Simulation summary

Task: estimate the DFT (PBEsol) result for orthorhombic Sr₂Mn₂O₅ (space group Pbam, orthorhombic) (non-spin-polarized).
Answer: average volume per atom 11.7 Å^3/atom
In the lab, Sr2Mn2O5 (Pbam) shows a volume of 12.58 Å³/atom (diffraction).

Task: estimate the r2SCAN meta-GGA result for tetragonal Sr₂SnTiO₆ (space group P4/mmm, tetragonal) (starting from the P4/mmm structure).
Answer: computed direct gap Eg,dir 2.782 eV

Task: estimate the DFT (PBEsol) result for tetragonal BaNbMnP₂ (space group I4̄m2, tetragonal).
Answer: formation enthalpy -0.82 eV atom⁻¹

Task: estimate the PBE+U result for BiMn5Co2O12 (space group C2/m).
Answer: average volume per atom 10.5 Å^3/atom

Q: What does RPBE give for MnP-type platinum silicide?
A: The electronic DOS in a window of about ±0.2 eV centered on the Fermi energy is 0.243 states/eV per atom.

Task: estimate the DFT (PBE) result for NiAl7 (space group Cmmm) (-3% uniaxial strain along [100]).
Answer: electronic DOS in a window of about ±0.2 eV centered on the Fermi energy 0.400 states/eV per atom, E(ε) − E(0) 4.551 meV atom⁻¹ and σ (uniaxial, tension positive) -2.770 GPa

Q: What does DFT (PBE) give for rock-salt scandium arsenide (space group Fm3̄m, cubic)?
A: The average volume per atom is 20.6 Å^3/atom.
Experiment gives it a volume of 20.39 Å³/atom (diffraction).

Task: estimate the DFT (PBE) result for monoclinic Co₂NiCu (space group Cm, monoclinic).
Answer: electronic DOS in a window of about ±0.2 eV centered on the Fermi energy 1.083 states/eV per atom, average Fermi velocity 2.334 10⁵ m/s, spin polarization near EF -69.78 % and largest local magnetic moment (spin contribution) 1.581 μB

Task: estimate the DFT (PBEsol) result for AlN (space group Fm-3m) (at 10 GPa).
Answer: crystal density 4.230 g/cc, average nearest-neighbour interatomic distance 2.004 Å and shortest interatomic distance involving Al 2.004 Å
Experimentally, AlN (phase not stated) at ambient pressure has a density of 3.26 g/cm³ (298 K, hexagonal).

Task: estimate the HSE06@PBE result for trigonal AlBP₂ (space group P3m1, trigonal).
Answer: computed direct gap Eg,dir 2.098 eV

Q: What does WC give for a freestanding sheet of ZrS₂ (zirconium disulfide) (remark: without LO-TO splitting)?
A: The maximum zone-center phonon frequency (no LO-TO splitting) is 344 cm-1.

Task: estimate the PBE+D3(BJ) result for monoclinic SnSSe (space group C2/m, monoclinic) (uniaxial strain ε = -0.75% along [010]).
Answer: average volume per atom 24.0 Å^3/atom

Q: What does DFT (PBEsol) give for tetragonal AgAu₂N (space group P4/mmm, tetragonal) (+1% (001) biaxial strain)?
A: The lattice parameter c is 4.304 Å, the crystal density is 11.13 g/cc, the distance from N to its farthest first-shell neighbor is 2.152 Å and the out-of-plane strain ε⊥ for the (001) orientation is -0.638 %.

Task: estimate the SevenNet-0 (machine-learned potential) result for monoclinic ordered KSn₀.₅Ge₀.₅Cl₃ (space group Pm, monoclinic).
Answer: formation enthalpy -1.46 eV atom⁻¹

Task: estimate the SevenNet-l3i5 (machine-learned potential) result for Cs2ClBr (space group Fm-3m).
Answer: aggregate compressional wave velocity VP 2.340 km s⁻¹, polycrystalline shear wave velocity 1.216 km s⁻¹ and Debye temperature from elastic constants 118.4 K

Task: estimate the r2SCAN+D3(BJ) result for CuPt-ordered Ga₀.₅Al₀.₅As (space group R3m, rhombohedral).
Answer: average volume per atom 22.5 Å^3/atom

Task: estimate the SCAN result for rhombohedral Li₈VO₆ (space group R3̄, rhombohedral).
Answer: magnetic moment per atom 0.07 μ_B/atom

Q: What does DFT (PBE) give for In2GaAlO6 (space group R3) (+3% biaxial strain in the (10-10) plane)?
A: The computed direct gap Eg,dir is 1.944 eV.

Q: What does RPBE give for TaPbS2 (space group P63/mmc)?
A: The computed VBM–CBM gap is 0.00 eV.
Measurements on it find a band gap of 0 eV (a metal, no gap).

Q: What does PET-OMat-S (machine-learned potential) give for monoclinic Ta₂VMoP₄ (space group Pm, monoclinic) (remark: without LO-TO splitting)?
A: The maximum zone-center phonon frequency (no LO-TO splitting) is 418 cm-1.

Q: What does DFT-LDA give for monoclinic Zn₅Ge₃O₈ (space group Cm, monoclinic) (at 1 GPa) (remark: doubtful)?
A: The orientationally averaged effective hole mass (harmonic average) is 1.553 m0.

Task: estimate the SCAN result for Mn2Co3Ni3 (space group P4mm) (remark: doubtful: it includes the strain energy of another functional's geometry).
Answer: formation enthalpy -0.10 eV atom⁻¹

Q: What does DFT (PBEsol) give for trigonal In₅YN₆ (space group P31m, trigonal)?
A: The average electron effective mass is 0.09 m0.

Q: What does r2SCAN meta-GGA give for orthorhombic CoNiSi₂ (space group Pmc2₁, orthorhombic)?
A: The formation enthalpy is -0.46 eV atom⁻¹.